Relaxed structures from a DFT study of Pt on Mg's site in MgAl2O4 (Fd-3m)

They can include metastable forms and reference structures, such as a clean host or a free molecule. Learned potentials proposed many of the starting structures, and made any amorphous part.

A periodic cell (Al24Mg11O48Pt, charge -1, atomic moments summing to 0.9 μB), relaxed in r2SCAN with forces of up to 0.20 eV/Å left:
84
Lattice="-8.0847 -4.0424 4.0424 -4.0424 4.0424 8.0847 -4.0424 8.0847 -4.0424" pbc="T T T"
Al -4.034 6.085 -2.05
Al -6.063 8.077 -2.017
O -5.963 6.145 -1.928
O -9.753 3.737 -0.117
O -4.155 6.16 -0.113
O -5.967 7.967 -0.099
Al -2.092 2.069 0.013
Al -7.964 3.99 -0.022
Al -6.04 6.068 -0.019
O -3.965 1.917 0.12
O -6.108 4.138 0.105
O -7.912 5.923 0.094
Pt -10.984 5.171 0.482
Mg -7.012 0.992 1.02
Mg -7.061 9.106 0.992
O -3.97 0.09 1.934
O -10.198 1.887 1.877
O -2.179 1.915 1.921
O -7.918 4.146 1.897
O -6.139 5.954 1.903
Al -4.054 2.006 2.046
Al -6.032 4.058 2.024
Al -8.061 6.063 1.989
O -8.192 -0.078 2.112
O -5.943 2.152 2.143
O -4.138 3.939 2.14
O -9.942 6.231 2.13
O -8.17 7.99 2.104
O -12.307 3.87 2.177
Mg -9.124 3.075 2.954
Mg -5.022 7.079 3.002
Mg -5.129 -1.096 3.112
O -10.077 -0.025 3.894
O -4.147 2.152 3.946
O -5.925 3.958 3.937
O -8.174 6.178 3.906
O -9.982 7.989 3.906
O -8.387 -1.677 3.976
Al -8.127 0.116 4.034
Al -12.119 4.041 3.994
Al -4.011 4.051 4.037
Al -10.097 6.062 3.996
Al -8.078 8.087 4.01
O -6.186 0.186 4.143
O -7.982 1.988 4.139
Al -6.053 2.063 4.052
O -10.2 4.158 4.125
O -11.999 5.956 4.122
O -6.153 8.166 4.129
O -7.935 9.982 4.118
Mg -7.064 5.067 5.035
Mg -11.105 9.104 5.015
Mg -11.138 1.042 5.065
O -7.97 0.184 5.945
O -11.991 4.139 5.913
O -10.18 5.955 5.908
O -7.974 8.192 5.91
Al -6.052 0.029 6.04
O -6.15 1.965 5.961
Al -10.087 4.056 6.03
O -3.884 4.178 5.954
Al -12.086 6.045 6.023
Al -14.078 8.076 6.028
Al -8.061 2.07 6.059
O -13.993 6.151 6.138
O -12.173 7.957 6.132
Al -6.074 8.091 6.052
O -9.983 2.149 6.152
O -8.182 3.962 6.165
O -5.958 6.187 6.165
Mg -9.049 -1.036 7
Mg -9.076 7.074 7.035
Mg -5.006 3.091 7.118
O -8.176 2.147 7.95
O -9.985 3.936 7.941
O -12.125 6.088 7.917
Al -10.086 2.024 8.041
Al -8.094 4.043 8.098
Al -14.084 5.99 8.06
O -10.183 0.096 8.153
O -12.003 1.913 8.169
O -6.202 4.18 8.197
O -10.177 1.923 9.891
Al -12.107 2.06 10.1

A periodic cell (Al24Mg11O48Pt, charge -1, atomic moments summing to 0.9 μB), relaxed in r2SCAN with forces of up to 0.21 eV/Å left:
84
Lattice="-8.0847 -4.0424 4.0424 -4.0424 4.0424 8.0847 -4.0424 8.0847 -4.0424" pbc="T T T"
Al -4.037 6.091 -2.021
Al -6.069 8.07 -2.019
O -5.966 6.159 -1.9
O -9.938 3.885 -0.172
Al -2.116 1.998 -0.052
O -4.152 6.165 -0.09
O -5.961 7.971 -0.088
Al -8.088 4.048 0.005
Al -6.052 6.064 0
O -3.982 1.88 0.104
O -6.159 4.15 0.112
O -7.94 5.954 0.142
Mg -7.067 1.002 1.002
Pt -11.12 5.602 1.015
Mg -7.071 9.101 1.006
O -3.972 0.065 1.929
O -10.211 1.916 1.911
O -2.178 1.888 1.885
O -7.928 4.147 1.926
O -6.131 5.944 1.925
Al -4.062 1.976 2.024
Al -6.047 4.021 2.008
Al -10.076 8.102 2.049
O -8.204 -0.112 2.099
O -5.955 2.114 2.126
O -4.15 3.899 2.111
Al -7.993 6.063 2.07
O -8.163 7.994 2.147
O -12.292 3.888 2.182
O -9.777 6.149 2.346
Mg -9.122 3.074 3
Mg -5.052 7.093 3.035
Mg -5.119 -1.094 3.09
O -8.417 -1.97 3.705
O -10.025 -0.112 3.919
O -4.157 2.107 3.919
O -5.942 3.914 3.917
Al -8.111 0 4.014
Al -6.071 2.024 4.041
Al -12.117 4.049 4.034
Al -4.02 4 4.009
O -8.111 6.216 4.011
O -9.976 7.994 3.961
O -7.988 1.931 4.135
Al -10.053 6.063 4.13
Al -8.065 8.108 4.058
O -6.159 8.225 4.145
O -6.181 0.141 4.156
O -10.197 4.147 4.194
O -11.981 5.954 4.183
O -7.969 10.007 4.153
Mg -7.077 4.997 5.045
Mg -11.121 1.002 5.056
Mg -11.116 9.102 5.052
O -7.968 0.147 5.943
O -3.936 4.126 5.891
O -6.161 1.937 5.961
O -12.01 4.149 5.963
O -10.197 5.943 5.991
Al -6.076 8.098 6.047
O -7.978 8.225 5.963
Al -8.082 2.026 6.052
Al -10.115 4.021 6.076
Al -12.122 6.064 6.071
O -6.036 6.203 6.086
Al -14.14 8.069 6.053
O -9.998 2.114 6.168
O -8.205 3.915 6.18
O -14.022 6.157 6.155
O -12.209 7.971 6.16
Mg -9.03 -1.094 7.001
Mg -5.021 3.076 7.101
Mg -9.087 7.093 7.071
O -8.203 2.108 7.966
O -10.011 3.899 7.973
O -12.211 6.164 7.97
O -10.193 0.064 8.149
O -12.019 1.88 8.141
Al -10.098 1.976 8.061
Al -8.113 4.001 8.102
Al -14.143 6.09 8.085
O -6.231 4.127 8.186
O -10.238 1.887 9.946
Al -12.174 1.998 10.007

A periodic cell (Al24Mg11O48Pt, charge +2, atomic moments summing to 1.8 μB), relaxed in r2SCAN with forces of up to 0.15 eV/Å left:
84
Lattice="-8.0847 -4.0424 4.0424 -4.0424 4.0424 8.0847 -4.0424 8.0847 -4.0424" pbc="T T T"
Al -4.049 6.09 -2.042
O -5.951 6.225 -1.938
Al -2.144 2.023 -0.058
O -4.147 6.238 -0.143
O -5.952 8.026 -0.136
O -10.098 4.059 -0.043
Al -8.066 4.107 0.012
Al -6.055 6.109 -0.023
O -3.996 1.929 0.087
O -6.173 4.204 0.089
O -7.974 5.998 0.124
Mg -7.105 1.046 0.964
Pt -11.113 5.516 0.968
Mg -7.074 9.131 1.006
O -3.97 0.112 1.877
O -10.233 1.942 1.909
O -2.18 1.908 1.853
O -7.942 4.172 1.916
O -6.135 5.979 1.897
Al -2.073 0.028 1.984
Al -4.079 2.021 1.996
Al -6.053 4.046 1.992
Al -7.97 6.08 2.038
O -8.206 -0.109 2.093
O -5.984 2.134 2.108
O -4.164 3.929 2.091
O -12.247 4.007 2.111
O -8.206 7.991 2.113
O -9.823 6.025 2.252
Mg -5.057 -1.022 2.985
Mg -9.123 3.084 3.022
Mg -5.069 7.12 3.02
O -8.347 -2.083 3.707
O -9.985 -0.121 3.917
Al -8.106 0.046 3.943
O -4.171 2.125 3.907
O -5.977 3.921 3.913
O -8.186 6.233 3.947
O -10.031 7.983 3.89
Al -6.066 2.026 3.997
Al -4.054 4.029 3.982
Al -8.097 8.124 4.04
O -6.17 0.119 4.103
Al -12.137 4.094 4.071
Al -10.104 6.093 4.137
O -6.192 8.235 4.135
O -8.004 10.031 4.139
O -8.02 1.884 4.198
O -10.227 4.19 4.189
O -12.022 5.991 4.181
Mg -11.133 1.03 5.017
Mg -7.075 5.082 5.005
Mg -11.133 9.127 5.037
O -7.806 -0.572 5.736
O -3.964 4.15 5.868
O -7.994 8.232 5.943
Al -6.014 0.049 6.046
O -6.27 1.884 5.95
Al -8.105 2.253 6.03
O -12.047 4.209 5.975
O -10.257 6.009 5.994
Al -6.093 8.115 6.034
O -9.974 2.137 6.127
Al -10.158 4.093 6.075
Al -12.167 6.126 6.083
O -5.997 6.219 6.109
O -8.23 4.042 6.156
O -14.082 6.255 6.202
O -12.294 8.051 6.199
Mg -5.074 3.068 7.049
Mg -9.149 -1.088 7.066
Mg -9.11 7.126 7.065
O -8.209 2.127 7.901
Al -10.118 2.018 8.028
O -10.029 3.93 7.952
O -12.304 6.264 7.992
O -10.217 0.117 8.135
O -12.031 1.907 8.106
Al -8.133 4.071 8.081
O -6.239 4.16 8.148
Al -14.194 6.093 8.1
O -10.26 1.926 9.943
Al -12.176 2.021 9.942
Al -10.148 0.046 10.045

A periodic cell (Al24Mg11O48Pt, charge +4), relaxed in r2SCAN with forces of up to 0.23 eV/Å left:
84
Lattice="-8.0847 -4.0424 4.0424 -4.0424 4.0424 8.0847 -4.0424 8.0847 -4.0424" pbc="T T T"
Al -4.028 5.992 -2.101
O -5.904 6.23 -2.007
O -4.117 6.264 -0.246
O -5.902 8.022 -0.206
Al -6.007 6.103 -0.059
Al -2.189 2.042 0.01
Al -7.922 4.047 -0.009
O -4.022 1.918 0.125
O -9.825 3.772 0.076
O -6.086 4.192 0.078
O -7.894 5.957 0.085
Pt -11.117 5.066 0.486
Mg -7.048 9.095 0.998
Mg -7.053 1.027 1.065
O -3.991 0.136 1.928
O -10.213 1.864 1.876
O -2.184 1.941 1.913
O -12.112 4.074 1.92
O -7.913 4.18 1.882
O -6.093 5.988 1.871
O -10.147 6.068 1.926
Al -2.101 0.035 1.979
Al -4.086 2.035 2.021
Al -6.021 4.088 1.994
Al -7.984 6.066 1.961
O -8.248 7.933 2.046
O -4.112 3.981 2.082
O -8.2 -0.123 2.16
O -5.951 2.198 2.158
O -6.277 -2.217 2.609
Mg -9.129 3.095 2.951
Mg -4.983 7.04 3.05
Mg -4.989 -0.899 3.184
O -8.264 6.138 3.824
O -10.04 7.929 3.835
O -10.035 -0.092 3.895
Al -4.027 4.057 3.884
Al -8.129 0.187 4.038
O -4.132 2.206 3.971
O -5.885 4.021 3.955
Al -12.108 4.095 4.037
Al -10.154 6.049 4.035
Al -8.108 8.03 3.985
O -8.374 -1.727 4.144
O -7.999 2.03 4.138
Al -6.072 2.115 4.055
O -10.237 4.18 4.116
O -12.044 5.979 4.14
O -6.171 8.098 4.132
O -7.952 9.918 4.111
O -6.228 0.212 4.155
Mg -11.15 1.073 4.948
Mg -7.125 5.066 5.036
Mg -11.117 9.084 5.032
O -8.019 0.185 5.944
O -12.026 4.154 5.941
O -10.237 5.964 5.934
O -7.99 8.139 5.9
Al -6.105 0.093 6.017
O -6.206 1.983 5.957
Al -8.1 2.098 6.041
Al -10.128 4.074 6.031
Al -6.094 8.047 6.041
O -10.035 2.143 6.114
Al -12.119 6.056 6.052
Al -14.091 8.041 6.099
O -8.246 3.968 6.197
O -5.953 6.145 6.207
O -14.039 6.185 6.203
O -12.239 7.991 6.203
Mg -9.109 7.061 7.036
Mg -9.115 -0.984 7.06
Mg -5.153 2.971 7.209
Al -10.111 2.027 7.915
O -8.261 2.124 7.997
O -10.06 3.886 8.002
O -12.209 6.159 7.967
Al -8.154 4.054 8.104
Al -14.126 5.903 8.072
O -6.255 4.192 8.206
O -10.255 0.167 8.325
O -11.951 1.862 8.334
Al -12.182 2.072 10.139
O -11.917 0.219 10.689

A periodic cell (Al24Mg11O48Pt, charge +4, atomic moments summing to 1.8 μB), relaxed in r2SCAN with forces of up to 0.52 eV/Å left:
84
Lattice="-8.0847 -4.0424 4.0424 -4.0424 4.0424 8.0847 -4.0424 8.0847 -4.0424" pbc="T T T"
Al -4.03 5.996 -2.113
O -5.907 6.231 -2.015
O -4.12 6.27 -0.258
O -5.902 8.024 -0.212
Al -6.007 6.101 -0.066
Al -2.196 2.067 0.018
Al -7.915 4.017 -0.002
O -4.028 1.924 0.131
O -9.821 3.765 0.094
O -6.079 4.188 0.08
O -7.891 5.944 0.081
Pt -11.124 5.074 0.437
Mg -7.044 9.098 0.999
Mg -7.048 1.019 1.07
O -3.994 0.138 1.93
O -10.213 1.862 1.875
O -2.188 1.946 1.922
O -12.116 4.072 1.888
O -7.908 4.176 1.884
O -6.088 5.99 1.867
O -10.132 6.065 1.893
Al -2.1 0.038 1.975
Al -4.09 2.035 2.025
Al -6.016 4.092 1.996
Al -7.986 6.064 1.952
O -8.245 7.933 2.038
O -4.111 3.983 2.087
O -8.204 -0.122 2.173
O -5.954 2.201 2.164
O -6.275 -2.22 2.62
Mg -9.131 3.093 2.948
Mg -4.979 7.04 3.051
Mg -4.984 -0.896 3.194
O -8.263 6.137 3.814
O -10.039 7.926 3.826
O -10.057 -0.075 3.895
Al -4.024 4.06 3.888
Al -8.152 0.19 4.049
O -4.133 2.208 3.973
O -5.885 4.022 3.956
Al -12.109 4.095 4.033
Al -10.15 6.046 4.032
Al -8.103 8.032 3.978
O -8.006 2.033 4.144
Al -6.082 2.115 4.057
O -10.238 4.178 4.107
O -12.04 5.978 4.139
O -6.167 8.094 4.137
O -7.943 9.919 4.102
O -8.383 -1.723 4.165
O -6.235 0.213 4.153
Mg -11.16 1.084 4.947
Mg -7.127 5.068 5.038
Mg -11.117 9.079 5.03
O -12.023 4.147 5.935
O -10.23 5.96 5.926
O -7.996 8.141 5.89
Al -6.105 0.091 6.011
O -8.018 0.188 5.95
O -6.205 1.986 5.958
Al -8.101 2.099 6.047
Al -10.128 4.069 6.028
Al -6.103 8.051 6.05
O -10.036 2.142 6.116
Al -12.11 6.046 6.059
Al -14.082 8.032 6.106
O -8.246 3.969 6.198
O -5.961 6.147 6.214
O -14.032 6.181 6.207
O -12.234 7.986 6.21
Mg -9.109 7.06 7.031
Mg -9.114 -0.98 7.065
Mg -5.159 2.97 7.219
Al -10.11 2.029 7.915
O -8.258 2.125 7.999
O -10.059 3.883 8.006
O -12.187 6.138 7.964
Al -8.159 4.057 8.105
Al -14.102 5.898 8.077
O -6.261 4.206 8.207
O -10.255 0.17 8.333
O -11.951 1.862 8.346
Al -12.192 2.078 10.152
O -11.917 0.219 10.697

A periodic cell (Al52Mg25O104Pt, charge +2, atomic moments summing to 1.8 μB), relaxed in r2SCAN:
182
Lattice="12.1271 4.0424 0 4.0424 0 12.1271 0 -12.1271 4.0424" pbc="T T T"
Mg 9.107 1.02 1.008
O 1.906 -2.111 1.906
O 10.013 -2.146 1.922
O 4.183 0.107 1.915
O 12.24 0.109 1.909
Al 2.024 -4.049 2.024
Al 8.096 -2.024 2.028
Al 6.102 -0.015 2.026
Al 12.135 1.985 2.012
O 3.923 -4.155 2.132
O 6.186 -1.914 2.129
O 8.001 -0.112 2.132
O 10.243 2.169 2.117
Mg 7.047 -5.042 3.019
Mg 3.037 -1 3.04
Mg 11.115 -1.004 3.027
O 11.913 -6.08 3.826
O 6.16 -8.202 3.934
O 3.917 -5.961 3.936
O 10.239 -4.181 3.94
O 2.124 -4.145 3.929
O 7.988 -1.912 3.934
O 6.191 -0.109 3.929
O 12.032 2.17 3.906
Al 8.056 -8.093 4.037
Al 9.995 -6.075 4.022
Al 2.028 -6.042 4.037
Al 4.043 -4.035 4.042
Al 12.113 -3.966 4.027
Al 6.069 -2.022 4.043
Al 8.102 0.001 4.041
Al 10.113 2.033 4.042
O 4.152 -2.127 4.147
O 10.018 0.127 4.145
O 8.216 1.919 4.144
O 4.157 -10.219 4.175
O 1.892 -8.038 4.175
O 9.969 -7.972 4.151
O 8.151 -6.17 4.151
O 5.948 -3.93 4.152
O 12.242 -2.125 4.158
O 1.907 0.112 4.179
Mg 13.135 1.024 5.05
Pt 1.013 -10.921 5.053
Mg 5.051 -7.073 5.053
Mg 9.093 -3.038 5.054
Mg 5.072 0.993 5.063
O 9.988 -6.167 5.934
O 12.256 -3.993 5.936
O 4.147 -3.93 5.948
O 5.953 -2.127 5.949
O 8.211 0.116 5.945
O 10.013 1.923 5.945
O 5.996 -10.219 5.956
O 8.172 -7.962 5.954
O 1.908 -6.166 5.951
Al 4.154 -10.121 6.087
Al 10.039 -8.066 6.06
Al 2.037 -8.007 6.082
Al 8.053 -6.049 6.073
Al 6.055 -4.034 6.064
Al 4.041 -2.026 6.056
Al 12.119 -2 6.074
Al 10.114 0.008 6.06
Al 8.098 2.027 6.057
Al 14.145 4.027 6.091
O 3.912 -8.223 6.168
O 12.01 -8.138 6.18
O 6.157 -5.948 6.178
O 7.97 -4.148 6.176
O 2.126 -1.913 6.178
O 10.226 -1.92 6.166
O 3.927 -0.114 6.166
O 12.023 -0.106 6.171
O 2.237 -10.12 6.281
Mg 7.085 -9.089 7.092
Mg 11.09 -5.053 7.099
Mg 3.036 -5.033 7.079
Mg 7.086 -1.011 7.051
O 3.946 -9.996 7.991
O 2.123 -8.222 7.957
O 10.228 -8.17 7.96
O 7.972 -5.947 7.976
O 6.167 -4.144 7.979
O 3.935 -1.916 7.969
O 12.02 -1.922 7.967
O 10.221 -0.113 7.969
Al 4.053 -8.08 8.095
Al 6.057 -6.054 8.086
Al 8.073 -4.032 8.092
Al 10.101 -2.016 8.089
Al 4.044 -0.019 8.058
Al 12.131 0.004 8.089
Al 14.149 2.014 8.09
Al 2.038 -10.117 8.196
Al 12.126 -8.067 8.151
O 5.949 -7.971 8.187
O 4.14 -6.18 8.187
O 12.252 -6.168 8.203
O 9.985 -3.922 8.205
O 8.187 -2.117 8.203
O 5.962 0.115 8.168
O 14.038 0.108 8.198
O 12.238 1.911 8.197
Mg 9.091 -7.063 9.101
Mg 5.053 -3.022 9.101
Mg 13.138 -3.031 9.101
Mg 9.104 1.01 9.087
O 4.148 -7.975 9.989
O 12.229 -7.964 10.021
O 5.947 -6.175 9.99
O 14.032 -6.175 10.037
O 8.181 -3.913 10.008
O 9.989 -2.117 10.006
Al 6.065 0.013 10.039
O 4.156 0.107 9.969
O 12.24 0.107 9.996
O 14.041 1.91 9.999
Al 6.068 -8.082 10.1
Al 4.04 -6.061 10.105
Al 12.111 -6.05 10.135
Al 10.097 -4.03 10.117
Al 8.085 -2.01 10.108
Al 14.149 0 10.108
Al 12.13 2.019 10.102
O 6.186 -9.993 10.199
O 7.978 -8.192 10.21
O 10.209 -5.942 10.217
O 3.937 -4.15 10.219
O 12.016 -4.145 10.221
O 6.162 -1.876 10.242
O 14.26 -1.914 10.218
O 7.963 -0.09 10.232
O 10.213 2.128 10.217
Mg 3.033 -9.078 11.117
Mg 11.111 -9.096 11.136
Mg 7.07 -5.06 11.111
Mg 11.138 -1.018 11.118
Mg 15.152 3.04 11.109
O 7.981 -9.996 12.013
O 6.171 -8.2 12.01
O 14.261 -8.2 12.024
O 3.936 -5.961 12.02
O 12.005 -5.944 12.029
O 10.207 -4.141 12.024
O 7.95 -1.877 12.033
O 6.181 -0.058 12.012
O 14.265 -0.11 12.024
O 12.022 2.133 12.016
Al 6.079 -10.101 12.095
Al 8.086 -8.081 12.121
Al 10.093 -6.056 12.133
Al 4.038 -4.054 12.12
Al 12.121 -4.037 12.134
Al 6.057 -2.062 12.135
Al 14.153 -2.022 12.129
Al 8.153 0.01 12.133
Al 10.128 2.021 12.117
O 4.159 -10.221 12.196
O 9.991 -7.969 12.238
O 8.184 -6.172 12.237
O 5.952 -3.938 12.24
O 14.044 -3.935 12.245
O 4.159 -2.113 12.242
O 12.249 -2.134 12.248
O 10.023 0.113 12.237
Mg 5.057 -7.082 13.133
Mg 13.117 -7.087 13.125
Mg 9.087 -3.023 13.145
O 5.938 -10.217 14.031
Al 4.026 -10.122 14.038
O 8.188 -7.976 14.034
O 9.984 -6.174 14.041
O 12.244 -3.936 14.048
Al 10.099 -8.085 14.143
Al 8.082 -6.067 14.144
Al 14.139 -4.044 14.137
O 14.247 -5.955 14.243
O 3.944 -8.225 14.279
O 12.008 -8.195 14.261
O 6.163 -5.965 14.27
Mg 7.094 -9.106 15.141

A periodic cell (Al52Mg25O104Pt, atomic moments summing to 1.8 μB), relaxed in r2SCAN with forces of up to 0.13 eV/Å left:
182
Lattice="12.1271 4.0424 0 4.0424 0 12.1271 0 -12.1271 4.0424" pbc="T T T"
Mg 9.09 1.011 1.007
O 1.91 -2.142 1.912
O 9.985 -2.124 1.901
O 4.18 0.109 1.924
O 12.234 0.099 1.913
Al 2.018 -4.05 2.023
Al 8.078 -2.018 2.016
Al 6.076 -0.008 2.023
Al 12.126 2.005 2.02
O 3.928 -4.163 2.131
O 6.173 -1.913 2.129
O 7.978 -0.113 2.132
O 10.205 2.127 2.132
Mg 7.058 -5.044 3.013
Mg 3.014 -0.988 3.017
Mg 11.11 -1.017 3.028
O 11.853 -5.942 3.768
O 6.167 -8.204 3.93
O 3.927 -5.963 3.934
O 2.126 -4.166 3.933
O 10.185 -4.138 3.904
O 7.972 -1.914 3.929
O 6.181 -0.114 3.935
O 12.013 2.125 3.939
Al 8.068 -8.095 4.037
Al 2.022 -6.078 4.041
Al 10.024 -6.062 3.99
Al 4.036 -4.044 4.038
Al 12.1 -4.032 4.013
Al 6.057 -2.022 4.037
Al 8.088 -0.005 4.043
Al 10.106 2.021 4.042
O 9.962 -7.974 4.138
O 8.155 -6.176 4.142
O 5.946 -3.933 4.147
O 4.141 -2.131 4.143
O 12.236 -2.141 4.149
O 4.162 -10.217 4.175
O 1.902 -8.008 4.162
O 1.917 0.11 4.182
O 9.999 0.105 4.152
O 8.199 1.907 4.159
Mg 9.087 -3.03 5.05
Pt 1.012 -10.92 5.054
Mg 5.063 -7.071 5.05
Mg 5.082 0.99 5.085
Mg 13.138 1.004 5.05
O 9.982 -6.17 5.927
O 12.247 -3.965 5.942
O 4.147 -3.937 5.947
O 5.948 -2.133 5.947
O 5.989 -10.219 5.96
O 8.181 -7.972 5.951
O 1.914 -6.183 5.955
O 8.2 0.103 5.954
O 10 1.904 5.955
Al 4.121 -10.104 6.113
Al 2.049 -8.073 6.091
Al 10.085 -8.082 6.054
Al 8.075 -6.061 6.06
Al 6.059 -4.042 6.06
Al 4.035 -2.029 6.055
Al 12.128 -2.035 6.062
Al 10.111 -0.007 6.06
Al 8.092 2.018 6.068
Al 14.144 4.027 6.074
O 3.965 -8.178 6.199
O 11.977 -8.237 6.21
O 6.171 -5.948 6.176
O 7.97 -4.15 6.167
O 2.125 -1.924 6.175
O 10.222 -1.921 6.167
O 3.931 -0.123 6.173
O 12.023 -0.123 6.17
O 2.294 -9.978 6.338
Mg 7.084 -9.09 7.093
Mg 3.036 -5.055 7.078
Mg 11.118 -5.079 7.067
Mg 7.077 -1.02 7.067
O 4.003 -9.971 8.048
O 2.155 -8.178 8.008
O 10.206 -8.192 7.979
O 7.978 -5.949 7.971
O 6.176 -4.147 7.971
O 3.933 -1.923 7.967
O 12.021 -1.92 7.968
O 10.222 -0.119 7.968
Al 4.068 -8.07 8.11
Al 12.13 -8.084 8.103
Al 6.071 -6.053 8.09
Al 8.088 -4.041 8.078
Al 10.109 -2.03 8.079
Al 4.042 -0.016 8.07
Al 12.132 -0.005 8.082
Al 14.151 2.014 8.087
Al 2.066 -10.104 8.164
O 5.973 -7.958 8.208
O 4.163 -6.162 8.204
O 12.254 -6.173 8.204
O 10 -3.94 8.185
O 8.2 -2.133 8.187
O 5.956 0.107 8.18
O 14.041 0.106 8.195
O 12.238 1.907 8.193
Mg 9.088 -7.073 9.096
Mg 5.052 -3.033 9.093
Mg 13.136 -3.026 9.107
Mg 9.103 1.002 9.088
O 4.165 -7.957 10.013
O 12.23 -7.975 10.007
O 5.962 -6.164 10.003
O 14.037 -6.178 10.03
O 8.194 -3.933 9.989
O 9.999 -2.134 9.988
O 4.143 0.107 9.963
O 12.239 0.108 9.992
O 14.043 1.916 9.999
Al 6.074 -8.079 10.113
Al 4.047 -6.053 10.112
Al 12.118 -6.063 10.108
Al 10.101 -4.044 10.099
Al 8.087 -2.021 10.101
Al 6.058 -0.001 10.086
Al 14.151 0.007 10.107
Al 12.128 2.018 10.103
O 6.189 -9.994 10.222
O 7.982 -8.196 10.222
O 10.207 -5.953 10.211
O 12.01 -4.152 10.213
O 3.935 -4.147 10.219
O 6.177 -1.917 10.207
O 14.26 -1.902 10.214
O 7.982 -0.109 10.21
O 10.213 2.123 10.213
Mg 3.032 -9.076 11.115
Mg 11.111 -9.102 11.12
Mg 7.081 -5.048 11.119
Mg 11.114 -1.009 11.107
Mg 15.172 3.053 11.13
O 7.981 -10.001 12.02
O 6.177 -8.197 12.019
O 14.254 -8.208 12.013
O 11.998 -5.95 12.009
O 3.928 -5.949 12.018
O 10.203 -4.152 12.012
O 7.982 -1.918 12.013
O 6.211 -0.155 11.979
O 14.256 -0.105 12.016
O 12.011 2.125 12.012
Al 6.07 -10.108 12.122
Al 8.085 -8.091 12.131
Al 10.096 -6.065 12.124
Al 4.039 -4.043 12.128
Al 12.114 -4.037 12.118
Al 6.063 -2.04 12.128
Al 14.141 -2.012 12.12
Al 8.103 -0.001 12.136
Al 10.109 2.015 12.124
O 4.152 -10.223 12.201
O 9.992 -7.979 12.238
O 8.188 -6.179 12.24
O 5.953 -3.943 12.24
O 14.024 -3.917 12.217
O 4.152 -2.139 12.239
O 12.228 -2.123 12.23
O 10.005 0.109 12.237
Mg 5.055 -7.071 13.125
Mg 13.103 -7.096 13.103
Mg 9.091 -3.034 13.143
O 5.934 -10.218 14.027
O 8.188 -7.987 14.042
O 9.986 -6.18 14.037
O 12.218 -3.921 14.024
Al 3.995 -10.107 14.068
Al 10.098 -8.093 14.147
Al 8.079 -6.075 14.15
Al 14.123 -4.031 14.12
O 3.909 -8.181 14.224
O 14.187 -5.932 14.182
O 12.005 -8.201 14.252
O 6.169 -5.965 14.263
Mg 7.07 -9.125 15.163
